Simulation summary

Within r2SCAN+rVV10, Tb5SnTe5 (space group C2/m) is found to have a V/N of 31.8 Å³/atom.
rhombohedral Hf3O (space group R-3c) was studied in DFT-r2SCAN, where its V/N equals 17.1 Å³/atom.
Within DFT (LDA), Hf2Ta2C3 (space group R-3m) is found to have a V/N of 12.6 Å³/atom.
Within DFT-r2SCAN, rhombohedral Cr3Si2V3 (space group R32) is found to have a V/N of 11.9 Å³/atom.
orthorhombic O4TiV2 (space group Cmmm) was studied in r2SCAN+U, where its V/N equals 11.1 Å³/atom.
Rb3PtO4 (space group I4/mmm) was studied in DFT-r2SCAN, where its V/N equals 20.1 Å³/atom.
Within DFT-r2SCAN, orthorhombic LaMg4Pd (space group Pmma) is found to have a V/N of 23.7 Å³/atom.
Within r2SCAN+rVV10, tetragonal FNa5Nd4O16Si4 (space group I-4) is found to have a V/N of 12.8 Å³/atom.
hexagonal BHf5Sb3 (space group P63/mcm) was studied in DFT-r2SCAN, where its V/N equals 19.4 Å³/atom.
Within DFT-r2SCAN, orthorhombic B2C2Mg (space group Pnnm) is found to have a V/N of 9.2 Å³/atom.
Within DFT-r2SCAN, LaPdSn (space group P-62m) is found to have a V/N of 24.1 Å³/atom.
Experiment gives Ca2O7Ta2 (Fd-3m) a volume of 12.67 Å³/atom (diffraction). Within DFT-r2SCAN, cubic Ca2O7Ta2 (space group Fd-3m) is found to have a V/N of 12.9 Å³/atom.
KScTe4 (space group P4/nbm) was studied in DFT-r2SCAN, where its V/N equals 32.5 Å³/atom.
Within r2SCANh, monoclinic Bi3LiO6 (space group P21/c) is found to have a V/N of 13.5 Å³/atom.
Within DFT-r2SCAN, hexagonal Hf2Mn3Ni (space group P63/mmc) is found to have a V/N of 15.6 Å³/atom.
Within DFT-r2SCAN, Ti3MoGa2 (space group Cmmm) is found to have a V/N of 15.6 Å³/atom.